* C₁₄H₁₄N₂O₂S₂ (P1̄): r2SCAN+rVV10 cell volume per atom 10.3 Å^3/atom
* Ca3Rh7Zn2 (R-3m): r2SCAN cell volume per atom 17.1 Å^3/atom
* NbCu₃ (Pmmn): r2SCAN cell volume per atom 13.1 Å^3/atom
* K3SiSe3 (C2/m): r2SCAN+rVV10 cell volume per atom 30.0 Å^3/atom
* Mg₈AuGa₂ (Immm): r2SCAN cell volume per atom 19.8 Å^3/atom
* MnCrN2 (I-42d): r2SCAN cell volume per atom 11.1 Å^3/atom
* C₃H₇FeN₂O₂S (P1̄): r2SCAN+rVV10 cell volume per atom 10.5 Å^3/atom; vs measured: volume = 11.21 Å³/atom (273 K, diffraction)
* Yb3H8 (P-31m): r2SCAN cell volume per atom 9.3 Å^3/atom; vs measured: volume = 9.50 Å³/atom (diffraction)
* ZrFe₁₀B₃ (Fm3̄m): r2SCAN cell volume per atom 11.2 Å^3/atom
* YIr₂Al₁₀ (Cmcm): r2SCAN cell volume per atom 16.0 Å^3/atom
* Rb₂Y₂US₆ (C2/m): r2SCAN+rVV10 cell volume per atom 29.5 Å^3/atom
* LaAu₂InSn (P4/nmm): r2SCAN cell volume per atom 24.2 Å^3/atom
* V₃IrPt₂ (Imma): r2SCAN cell volume per atom 14.0 Å^3/atom
* Zr6AsCl15 (Im-3m): r2SCAN cell volume per atom 24.6 Å^3/atom
* NaAcPo₂ (R3̄m): r2SCAN+rVV10 cell volume per atom 38.5 Å^3/atom
* WFe2Rh5 (I4/mmm): r2SCAN cell volume per atom 13.6 Å^3/atom